r2SCAN predicts that ordered Mg0.75Zn0.25O (space group #25) has a computed smallest valence-to-conduction band gap at the same k-point of 3.500 eV.
LDA predicts that Rb2CsScF6 (space group #87) (+2.4% biaxial strain parallel to (110)) has a mean atomic volume of 19 Å^3/atom.
CHGNet 0.3.0 (machine-learned potential) predicts that yttrium hexaboride (YB6) (space group #221) (+1.5% biaxial strain parallel to (111)) has a mean atomic volume of 10 Å^3/atom.
PET-OMat-S (machine-learned potential) predicts that Nd2Zn3Tl3 (space group Pmmm) has a mean atomic volume of 25 Å^3/atom.
PBE gives Ba2YCu5S6 (space group C2/m) (+1.5% biaxial strain in the (100) plane) an average electron effective mass of 0.58 m0.
PBEsol predicts that InGaAlSb3 (space group #44) (+1% strain applied along the [001] axis) has a mean atomic volume of 31 Å^3/atom.
revTPSS gives RuPd2Co3Si3 (space group Amm2) (remark: doubtful: it includes the strain energy of another functional's geometry) a formation energy from the elements of -0.5 eV atom⁻¹.
HSE06@PBE predicts that a two-dimensional crystal of W2MoS3Se3 (remark: doubtful) has an ionization potential (IP) of 5.5 eV.
PBE predicts that germanium(II) sulfide (GeS) (space group #160) (+1.5% biaxial strain parallel to (0001)) has a strain-induced change in total energy of 2.939 meV atom⁻¹ and a mean in-plane stress σ∥ (positive = tensile) of 1.476 GPa.
r2SCAN predicts that indium metal (In) (space group #220) (-2% biaxial strain parallel to (001)) has a mean atomic volume of 26 Å^3/atom. As measured, unstrained In (I4/mmm) has a volume of 26.14 Å³/atom (diffraction).
PBE gives B1 lithium bromide (shear strain of +1.8% between the [001] and [110] directions) (remark: without LO-TO splitting) an ω_max(Γ) of 142 cm-1. Experiment gives LiBr (Fm-3m) a highest zone-centre phonon of 170 cm⁻¹ (film, far-infrared transmission).
LDA gives ordered Ga0.5Al0.5P (space group #160) a mean atomic volume of 20 Å^3/atom.
PBE predicts that MoV (space group #65) has a crystal density of 8.347 g/cm3, a nearest-neighbor distance averaged over all atoms of 2.633 angstrom, an a of 3.090 angstrom, a unit-cell parameter b of 4.436 angstrom, a unit-cell parameter c of 4.264 angstrom and a mean Mo-site bond distance (CN = 8) of 2.668 angstrom.
PBEsol gives trilithium tantalate (Li3TaO4) (space group #31) (+1% strain applied along the [001] axis) an average electron effective mass of 0.67 m0.
rigid-ion Morse (force field) gives titanium orthosilicate (TiSiO4) (space group #51) a mean atomic volume of 20 Å^3/atom.
r2SCAN gives normal spinel magnesium gallium oxide (remark: doubtful: it includes the strain energy of another functional's geometry) an energy difference ΔE with respect to the R3m phase of -13.02 meV atom⁻¹.